Computed values

Crystal & Space group & Theory & Bulk elastic modulus [GPa] & observed \\
\hline
LiSc3Au4 & Im-3m & PBEsol & 105 & - \\
LaGaN2 & P2_1/c & r2SCAN & 115 & - \\
BeGa2O4 & P2_1/m & r2SCAN & 161 & - \\
LiRu7Rh4 & P-6m2 & r2SCAN & 240 & - \\
Cd4PTe2I & Pmn21 & r2SCAN+rVV10 & 39 & - \\
wurtzite LaN & - & r2SCAN & 89 & LaN (Fm-3m): bulk modulus 135.5 GPa (powder, high-pressure XRD) \\
Mg8Cu2AgIn3 & Cmmm & r2SCAN & 54 & - \\
RaThHg2Pb2 & P-6m2 & PBEsol & 48 & - \\
Ti6Ru6AsP5 & P-62m & r2SCAN+rVV10 & 235 & - \\
Nd2NiO4 & P4_2/ncm & r2SCAN+U & 147 & - \\
GaHf2TaO8 & I-42m & PBEsol & 233 & - \\
spinel MgCr2O4 & - & r2SCAN & 188 & bulk modulus 189 GPa (spinel) \\
Mg3InB4 & P-6m2 & r2SCAN & 105 & - \\
HgGa2Si6Se2 & R-3m & r2SCAN+rVV10 & 43 & - \\
Ni4BeSi & C2/m & r2SCAN & 215 & - \\
Tl2Au4S3 & Pmmn & r2SCAN & 27 & - \\
Ca2V2O7 & Ima2 & r2SCAN & 130 & - \\
SrLa3LuSi3O13 & P2_1 & r2SCAN & 129 & - \\
MnGa2O4 & Fd-3m & r2SCAN+U & 185 & - \\
Ge3SiTe6 & P1 & r2SCAN+rVV10 & 14 & - \\
BaCuSi2O6 & I4/mmm & r2SCAN+U & 86 & - \\
CuAlO2 & I-4m2 & r2SCAN+U & 131 & CuAlO2 (R-3m): bulk modulus 200 GPa (high-pressure X-ray diffraction) \\
TiWC2 & R-3m & PBEsol & 329 & - \\
TaNbO5 & P-1 & r2SCAN & 129 & - \\